* Ga$_{3}$NP$_{2}$ (P3m1, trigonal): DFT-r2SCAN V/N 17.2 Å³ per atom
* cubic SrF$_{2}$ (Fm-3m, cubic): PBE0 calculated direct gap E$_{g}$,dir 9.915 eV
* Ge$_{4}$Se$_{3}$Te (Pm, monoclinic), under biaxial strain of -1.2% in the (001) plane: GW (G₀W₀@PBE) calculated bandgap 0.59 eV
* Sb2Pb2O7 (Fd-3m), +2% uniaxial strain along [110]: PET-OMAD-S (machine-learned potential) V/N 14.2 Å³ per atom; vs expt.: unstrained Sb2Pb2O7 (Fd-3m): volume 12.78 Å³/atom (diffraction)
* HfZrTi2O8 (Pmm2): DFT-PBE calculated bandgap 2.29 eV
* InGa2BP4 (P3m1): DFT-r2SCAN formation energy -0.20 eV per atom
* HgBaTe$_{2}$ (R-3m, rhombohedral): PET-MAD-S 1.6 (machine-learned potential) frequency of the lowest Γ-point optical mode (negative values denote imaginary frequencies) 45.28 cm^-1
* MgCd3Zn2O6 (Cm): DFT-r2SCAN calculated bandgap 0.73 eV
* Hf$_{2}$SnBaO$_{6}$ (Pmm2, orthorhombic), under biaxial strain of +0.8% in the (001) plane: GLLB-SC (remark: doubtful) hole effective mass (harmonic mean over directions) 2.147 m₀
* Fe2SeTe (P4mm), -1.2% biaxial strain in the (001) plane: rev-vdW-DF2 unit cell dimension a 3.521 Å, unit cell dimension c 6.166 Å, D$_{calc}$ 6.912 g/cm3, mean distance to the closest neighbouring atom 2.429 Å, minimum distance from Fe to its nearest neighbors 2.385 Å, distance from iron to the furthest atom in its first coordination sphere 2.562 Å
* NiLaO$_{3}$ (R-3c, rhombohedral): DFT-r2SCAN unit cell dimension a 5.430 Å, unit cell dimension c 13.07 Å, D$_{calc}$ 7.331 g/cm3, mean distance to the closest neighbouring atom 2.033 Å; vs expt.: a = 5.454, c = 13.101 Å (diffraction), density 7.212 g/cm³ (perovskite, from unit-cell volume)
* NbW2 (I4/mmm): DFT (LDA) DOS near E$_{F}$ (about ±0.2 eV) 0.405 states/eV per atom, average Fermi velocity 8.030 10⁵ m/s
* chalcopyrite ZnGeAs$_{2}$, [001] axis strained uniaxially by -1%: DFT-PBE frequency of the lowest Γ-point optical mode (negative values denote imaginary frequencies) 65.81 cm^-1
* Cd$_{5}$CaO$_{6}$ (P-62m, hexagonal): MACE-MPA-0 (machine-learned potential) (remark: without LO-TO splitting) highest-frequency Γ mode without LO–TO splitting 409 cm^-1
* Pb$_{2}$SeTe (R-3m, rhombohedral): DFT-PBE D$_{calc}$ 7.904 g/cm3, mean distance to the closest neighbouring atom 3.162 Å, unit cell dimension a 4.517 Å, unit cell dimension c 22.14 Å, ⟨d⟩ from the Pb site to its 6 NNs 3.196 Å
* ScCu (Cmcm, orthorhombic): AM05 (remark: doubtful) average Fermi velocity 2.586 10⁵ m/s